When the cesium manganese bromide Cs3MnBr5 [No. 140] is calculated with HSE, the calculated band gap Eg is 4.92 eV. When Hf3Zr2C2N3 [R3m] is calculated with DFT-LDA, the density of electronic states g(E) within roughly 0.2 eV on either side of the Fermi level is 0.240 states/eV per atom. We ran GGA-PBE on wurtzite HgSe and found that its D_calc is 7.519 g/cm3, its ⟨dNN⟩ is 2.714 Å, its lattice parameter a is 4.433 Å, its lattice constant c is 7.255 Å and its ⟨d⟩ from the Hg site to its 4 NNs is 2.717 Å. When HgSe (tiemannite, F-43m) is measured, the density is 8.266 g/cm³. We ran PBE+D3 on the cadmium zinc selenide CdZnSe2 [No. 156] and found that its atomic volume is 25.8 Å3/atom. When the chromium nitride Cr4N [No. 215] is calculated with GGA-PBE, the calculated band gap Eg is 0.00 eV. When Ga3PAs2 [No. 156] is calculated with PET-OMAD-S (machine-learned potential), the second-order elastic constant C44 is 33.61 GPa, the Poisson's ratio (Hill) is 0.263, the theoretical Vickers hardness (Hv, empirical model) is 5.824 GPa, the polycrystalline longitudinal elastic wave velocity vl is 4.920 km s⁻¹, the vt (polycrystal) is 2.791 km s⁻¹ and the Debye temperature ΘD from the average sound velocity is 330.7 K. We ran GGA-PBE on cadmoselite (CdSe) and found that its atomic volume is 29.6 Å3/atom. Measurements on it find a volume of 28.05 Å³/atom (diffraction). We ran SevenNet-l3i5 (machine-learned potential) on Hg2GaAlO4 [P-3m1] and found that its ΔEf is -1.46 eV per atom. When Ti [Im-3m] is calculated with optB88-vdW (remark: doubtful: the cell is unstable against strain in DFT), the second-order elastic constant C11 is 94.09 GPa, the second-order elastic constant C12 is 115.1 GPa and the second-order elastic constant C44 is 34.06 GPa. When the indium aluminum antimonide InAl4Sb5 [No. 160] is calculated with GGA-PBEsol (remark: doubtful), the εs is 14.8. We ran r²SCAN on the hafnium tungsten titanium oxide HfWTi2O8 [No. 6] (-3% uniaxial deformation along [100]) and found that its density of electronic states g(E) within roughly 0.4 eV on either side of the Fermi level is 0.475 states/eV per atom, its elastic strain energy is 4.467 meV/atom and its σ (uniaxial, tension positive) is -3.967 GPa. We ran MACE-MPA-0 (machine-learned potential) on SnSi3C4 [No. 215] (under biaxial strain of +1% in the (111) plane) and found that its atomic volume is 12.0 Å3/atom. We ran PBE0@PBE on the lead tin oxide PbSn2O3 [No. 129] (+1.5% [001] uniaxial strain, lateral dimensions fixed) and found that its calculated band gap Eg is 1.58 eV. When the tungsten molybdenum telluride WMoTe4 [No. 187] (under biaxial strain of +1% in the (0001) plane) is calculated with rev-vdW-DF2, the directionally averaged hole effective mass (harmonic mean) is 1.314 m₀, the elastic strain energy is 2.305 meV/atom and the avg. in-plane stress (+ = tension) is 1.482 GPa. We ran LAK on the indium gallium arsenide In3Ga2As5 [No. 119] and found that its atomic volume is 27.5 Å3/atom. When GeSi2O6 [C222] (+1.6% biaxial strain in the (010) plane) is calculated with GGA-PBEsol, the calculated minimum vertical band gap is 4.372 eV. We ran MACE-MPA-0 (machine-learned potential) on the manganese cobalt gold germanide Mn2CoAuGe2 [No. 187] (remark: not the ground state) and found that its Hill shear modulus is 30.47 GPa, its Young's modulus (Voigt–Reuss–Hill average) is 84.22 GPa, its second-order elastic constant C11 is 200.3 GPa, its second-order elastic constant C12 is 147.8 GPa, its second-order elastic constant C13 is 66.01 GPa and its second-order elastic constant C33 is 151.8 GPa. When CsCl-type IrGa [Pm-3m] is calculated with WC (remark: without LO-TO splitting), the highest optical phonon frequency at Γ is 178 cm^-1. We ran r2SCAN+D3(BJ) on CuS2 [Pa-3] (started as Pa-3) (remark: doubtful: it includes the strain energy of another functional's geometry) and found that its ΔEf is -0.28 eV per atom. When Ag2S [Cmcm] is calculated with GGA-PBE, the atomic volume is 22.6 Å3/atom. As measured, Ag2S (P21/c) has a volume of 17.97 Å³/atom (diffraction). We ran GGA-PBE on intermetallic WMo [No. 67] (under biaxial strain of -1% in the (010) plane) and found that its lattice parameter a is 3.137 Å, its unit cell dimension b is 4.530 Å, its lattice constant c is 8.890 Å, its D_calc is 14.71 g/cm3, its ⟨dNN⟩ is 2.714 Å and its shortest center-to-vertex distance in the Mo coordination polyhedron is 2.708 Å. We ran MACE-MPA-0+D3(BJ) (machine-learned potential) on the strontium barium zirconium oxide SrBaZr2O6 [No. 25] and found that its atomic volume is 14.9 Å3/atom. We ran RPBE on rock-salt BeTe (remark: doubtful: it includes the strain energy of another functional's geometry) and found that its energy relative to zinc blende is 489.3 meV/atom. When LiCo2 [P63/mmc] (no spin) is calculated with r²SCAN (remark: doubtful: it includes the strain energy of another functional's geometry), the energy relative to the ferromagnetically initialized state is 437.1 meV per Co atom. When the thallium vanadium carbide TlVC2 [No. 160] is calculated with PW91, the calculated minimum vertical band gap is 0.632 eV. We ran optB88-vdW on the indium aluminum nitride InAlN2 [No. 156] and found that its Debye temperature ΘD from the average sound velocity is 528.3 K. When zinc-blende InP [F-43m] is calculated with PBE0@PBE, the calculated band gap Eg is 1.90 eV. In experiments on it, the band gap is 1.35 eV (sphalerite, at Γ). When ZrVN2 [Pmmm] (+3.38% shear strain between [001] and [010]) is calculated with GGA-PBE, the ⟨dNN⟩ is 2.205 Å, the shortest center-to-vertex distance in the Zr coordination polyhedron is 2.205 Å and the distance from Zr to its farthest first-shell neighbor is 2.222 Å. When the magnesium cobalt oxide MgCoO2 [No. 31] (under biaxial strain of -1% in the (010) plane) is calculated with PET-OMat-S (machine-learned potential), the elastic strain energy is 1.077 meV/atom and the avg. in-plane stress (+ = tension) is -1.437 GPa. When TaSiCSn [No. 25] (at p = 10 GPa) is calculated with DFT-LDA, the density of electronic states g(E) within roughly 0.2 eV on either side of the Fermi level is 0.500 states/eV per atom. When intermetallic WNbMo2 [No. 44] is calculated with PET-OMat-S (machine-learned potential), the ΔEf is -0.07 eV per atom. When baddeleyite-type TaNO (under biaxial strain of -0.8% in the (010) plane) is calculated with DFT-LDA, the atomic volume is 10.3 Å3/atom. In experiments on unstrained TaNO (P21/c), the volume is 10.66 Å³/atom (diffraction).